First-principles data

* tetragonal NiRhAl2 (space group #123): PBEsol ΔE_f -0.87 eV atom⁻¹
* hexagonal Zr2MoN (space group #194): r2SCAN crystal density 7.604 g cm⁻³, average distance from each atom to its closest neighbor 2.446 angstrom, unit-cell parameter a 3.175 angstrom, c-axis lattice parameter 14.63 angstrom, mean distance between the molybdenum site and the 12 closest atoms 3.058 angstrom
* gamma′-TaCo3, -1% [001] uniaxial strain: PBE V/N 12.0 Å³ per atom; vs expt.: unstrained TaCo3 (Pm-3m): volume = 12.36 Å³/atom (diffraction)
* half-Heusler MgNiBi: PBEsol (remark: without LO-TO splitting) maximum zone-center phonon frequency (no LO-TO splitting) 231 cm^-1
* tetragonal HfTaNbN3 (space group #107): MACE-MPA-0 (machine-learned potential) elastic stiffness c44 73.72 GPa, Poisson's ratio (Voigt–Reuss–Hill average) 0.348, speed of sound (longitudinal, polycrystalline) 6.308 km/s, polycrystalline transverse sound velocity 3.049 km/s, Debye characteristic temperature from elastic data 454.6 K
* tetragonal Si2GeSn (space group #115): LDA (remark: doubtful: the gap is so narrow that the bands may be crossed or inverted) calculated minimum direct energy gap 0.185 eV
* HfSiSe (space group P4/nmm): PBEsol (remark: without LO-TO splitting) maximum zone-center phonon frequency (no LO-TO splitting) 334 cm^-1
* tetragonal HfTaC2 (space group #123): PBE DOS within ~0.2 eV of E_F 0.267 states/eV per atom, average v_F 7.952 10⁵ m/s